1. SiC3 [P-4m2]: PET-OMat-S (machine-learned potential) average volume per atom 8.1 Å³ per atom
2. In2GaAl2As5 [R3m]: PET-OMAD-S (machine-learned potential) average volume per atom 25.0 Å³ per atom
3. ordered RuGe0.5Si0.5 [P2_1]: PET-OMat-S (machine-learned potential) average volume per atom 14.0 Å³ per atom
4. InGaS3 [R3c]: DFT-PBE average volume per atom 20.8 Å³ per atom
5. wurtzite MgS [P6_3mc]: DFT (LDA) average volume per atom 21.8 Å³ per atom; vs experimental value: MgS (Fm-3m): volume 17.61 Å³/atom (diffraction)
6. rock salt SrSe: PET-OMAD-S (machine-learned potential) average volume per atom 29.7 Å³ per atom; vs experimental value: volume 30.23 Å³/atom (diffraction)
7. ordered ZnS0.8Te0.2 [I-4m2]: Stillinger-Weber (force field) average volume per atom 21.7 Å³ per atom
8. ordered Ge0.3Si0.7 [Imm2]: GFN1-xTB (tight binding) average volume per atom 22.7 Å³ per atom
9. GeSi5 [P3m1]: DFT-PBE average volume per atom 20.9 Å³ per atom
10. MnFe3B2 [Fmm2]: PET-OMat-S (machine-learned potential) average volume per atom 9.0 Å³ per atom
11. Ba3SrNb2O9 [P-3m1]: MACE-MPA-0+D3(BJ) (machine-learned potential) average volume per atom 16.0 Å³ per atom; vs experimental value: Ba3SrNb2O9 (P63/mmc): volume 16.33 Å³/atom (diffraction)
12. Sb3In2 [P-3m1]: PET-OMAD-S (machine-learned potential) (remark: doubtful: it relaxed to a cell whose proportions differ from the given one's by over 8%) average volume per atom 28.7 Å³ per atom
13. LaYO3 [P3m1]: SevenNet-l3i5+D3(BJ) (machine-learned potential) average volume per atom 15.0 Å³ per atom
14. GaNbO4 [I-4m2]: DFT-r2SCAN average volume per atom 12.1 Å³ per atom; vs experimental value: GaNbO4 (C2): volume 12.59 Å³/atom (diffraction)
15. ScHfSi [P63/mmc]: PET-OMat-S (machine-learned potential) average volume per atom 18.6 Å³ per atom
16. ordered Sn0.25Ge0.75C [Pm]: PET-OMat-S (machine-learned potential) average volume per atom 13.7 Å³ per atom
17. Fe2SiP [Pmc21]: DFT-PBEsol average volume per atom 11.0 Å³ per atom
18. ordered Mg0.25Zn0.75O [Amm2]: AM05 average volume per atom 12.5 Å³ per atom
19. CaMgCo4O8 [Amm2]: DFT (LDA) average volume per atom 8.6 Å³ per atom
20. In4B2P3As3 [Cm]: DFT-r2SCAN average volume per atom 21.5 Å³ per atom
21. MgCuAg [Imma]: EAM (force field) average volume per atom 17.5 Å³ per atom
22. RuNiGe2 [P2_1]: PET-OMat-S (machine-learned potential) average volume per atom 13.8 Å³ per atom
23. 2H-AlP: DFT-PBEsol average volume per atom 20.5 Å³ per atom
24. Pb4SnS4Se [I4mm]: DFT-PBE average volume per atom 27.5 Å³ per atom